Compound; Space group; Case; Method; Remark; Result; experimental value
Mg2FeCo3; R-3m; -; DFT-PBEsol; -; "density of states within about 0.4 eV of the Fermi level 1.087 states/eV per atom; spin polarisation near the Fermi level -41.55 %; largest spin moment on one atom 2.202 μB"; -
C14 HfFe2; No. 194; Nb replacing Hf (NbHf), 1 in every 12 substituted; DFT-PBEsol; -; "density of states within about 0.4 eV of the Fermi level 1.029 states/eV per atom; spin polarisation near the Fermi level -9.76 %; net spin moment of the cell 32.34 μB; largest spin moment on one atom 1.646 μB"; -
rhombohedral NaLi4NBr2; No. 166; -; DFT-r2SCAN; -; volume 17 Å³/atom; -
monoclinic Fe2Ir5Ni2; No. 12; -; DFT-r2SCAN; not the ground state; "lattice constant a 11.12 Å; lattice constant b 3.778 Å; lattice constant c 5.937 Å; density 16.69 g/cm³; mean distance to the nearest neighbour 2.607 Å; β of the conventional cell 108.3 °"; -
orthorhombic V3C; No. 63; O replacing C (O_C), 1 in every 6 substituted; r2SCAN+rVV10; -; density of states within about 0.4 eV of the Fermi level 0.523 states/eV per atom; -
CaGa4O7; C2/c; Ge substituting for O (site 1 of 4), 1 in 14; DFT (LDA); doubtful: it includes the strain energy of another functional's geometry; substitution energy 7.2 eV; -
orthorhombic SrRh2B2; No. 70; -; PET-OMat-S (machine-learned potential); -; volume 15 Å³/atom; volume = 15.02 Å³/atom (diffraction)
CaZrMn4Si4; P4/mmm; Sc substituting for Zr, 1 in 4; DFT-PBEsol; -; substitution energy 0.3 eV; -
Ti2NbTe6; C2/m; -; optB88-vdW; -; volume 29 Å³/atom; -
orthorhombic Sr3SiCl2(100) slab; No. 71; 12.2 Å thick layer; DFT (LDA); doubtful: it includes the strain energy of another functional's geometry; surface energy 0.5 J/m2; -
CaMnF6; Fm-3m; -; PBEsol+DMFT; -; "largest lasting moment of a d shell in the paramagnet 2.950 μB; largest instantaneous moment of a d shell 3.099 μB"; -
orthorhombic Ga3Al3PSb5; No. 25; As replacing Sb (AsSb) (site 4 of 5), 1 in every 10 substituted; DFT-HSE06; -; "theoretical widest gap near the Fermi level 1.073 eV; theoretical gap between filled and empty levels 1.073 eV"; -